DFT results

| formula | space group | system | method | remark | result | expt. |
|---|---|---|---|---|---|---|
| InAu3 | Pm-3m | - | r²SCAN | doubtful | average Fermi velocity 12.68 10⁵ m/s | - |
| Ge2C3 | R3m | on the lattice of Si2C3 | r²SCAN+rVV10 | - | N(E) within ~0.2 eV of EF 0.125 states/eV per atom | - |
| Ni3Sb | P63/mmc | +1.5% biaxial strain in the (0001) plane | PBEsol | - | N(E) within ~0.2 eV of EF 0.836 states/eV per atom; total energy per atom referenced to zero strain 4.850 meV atom⁻¹; half-trace of the in-plane stress tensor (compression negative) 3.873 GPa | - |
| willemite-II trisilicon tetranitride | I-43d | -0.5% biaxial strain in the (111) plane | PBE | - | cell volume per atom 10 Å³/atom | unstrained Si3N4 (P63/m): volume 10.42 Å³/atom (diffraction) |